Formula  Space group  Case  Method  Average volume per atom [Å³/atom]  measured
LaPdMnGe2  I-4m2  -1% biaxial strain parallel to (110)  GAM  20  -
K2Te  P4/nmm  -  r2SCAN meta-GGA  42  K2Te (Fm-3m): volume = 46.50 Å³/atom (diffraction)
HfZrRu2Sb2  P-4m2  -  HSE06 hybrid DFT  21  -
B3P2Sb  P3m1  -  PET-OMAD-S (machine-learned potential)  14  -
CsRbGe2F6  Pm  -  HSE06 hybrid DFT  23  -
Cs2HfCl4Br2  I4/mmm  -  SevenNet-l3i5 (machine-learned potential)  36  -
antiperovskite Sr3PbO  Pm-3m  +1% biaxial strain in the (110) plane  PET-OMAD-S (machine-learned potential)  27  unstrained Sr3PbO (Pm-3m): volume = 27.32 Å³/atom (diffraction)
Ta2Pb  I4/mmm  -3.6% biaxial strain in the (110) plane  MACE-MPA-0 (machine-learned potential)  19  -
MgZn5S4Se2  P3m1  -  optPBE-vdW  22  -
ScSbO4  P21/c  -  PET-MAD-S 1.6+D3(BJ) (machine-learned potential)  12  -
ordered Mg0.5Cd0.5S  R3m  +0.75% biaxial strain parallel to (0001)  PBEsol+D3(BJ)  23  -
In3YSb2Te6  Cm  -  DFT (PBEsol)  32  -
SnGeSeTe  P4mm  under an applied pressure of 1.5 GPa  WC  27  -
Mg2SiGeSe6  R3  -  HSE12s  22  -
ScAl2CNO  R-3m  -  DFT (PBEsol)  11  -
Sc2GeTe4  R-3m  -  r²SCAN+D3(BJ)  31  -